DFT results

Compound, Symmetry, System, experimental value, Method, Result
MgCd₄S₂Se₃, R3m, -, -, PBEsol, calculated direct band gap 0.787 eV
stannite Cu₂HgGeS₄, I-42m, -2% biaxial strain in the (110) plane, "unstrained Cu2HgGeS4 (high-temperature orthorhombic, Pmn21): band gap 1.6 eV", HSE06, calculated direct band gap 1.151 eV; E(ε) − E(0) 6.778 meV per atom; average in-plane stress (σxx + σyy)/2 (tensile > 0) -2.730 GPa
magnesium telluride, Fm-3m, -0.5% uniaxial strain along [001], unstrained MgTe (F-43m): band gap 3.5 eV (quoted in the Experimental column of Table 1), PBEsol, calculated direct band gap 2.256 eV
MgZnMo₂O₈, P2, +0.75% shear strain between [010] and [001], -, AM05, calculated direct band gap 2.332 eV
Al₅GaN₅As, P1, -, -, optB86b-vdW, calculated direct band gap 1.062 eV
SrMg₂Ta₂O₈, R3m, -, -, PBE0, calculated direct band gap 5.750 eV
Hf4PdPtNi2Si4, Pm, -, -, HSE03, calculated direct band gap 0.853 eV
orthorhombic inverse perovskite Ca₃SiO, Pnma, -, "band gap 0.87 eV (powder, diffuse reflectance)", HSE06, calculated direct band gap 0.656 eV
SiC, P3m1, -2% biaxial strain in the (11-20) plane, "unstrained SiC (3C, F-43m): smallest direct gap 6.0 eV (298 K)", r2SCAN50, calculated direct band gap 6.585 eV
Ti2PtNiSi2, R3m, +1.2% uniaxial strain along [11-20], -, r2SCAN, calculated direct band gap 1.375 eV
Ga₂Al₄AsSb₅, Pmm2, -, -, B3PW91, calculated direct band gap 1.669 eV
Sn₃Sc₆Te₁₁Se, Cm, -, -, r2SCAN+rVV10, calculated direct band gap 0.808 eV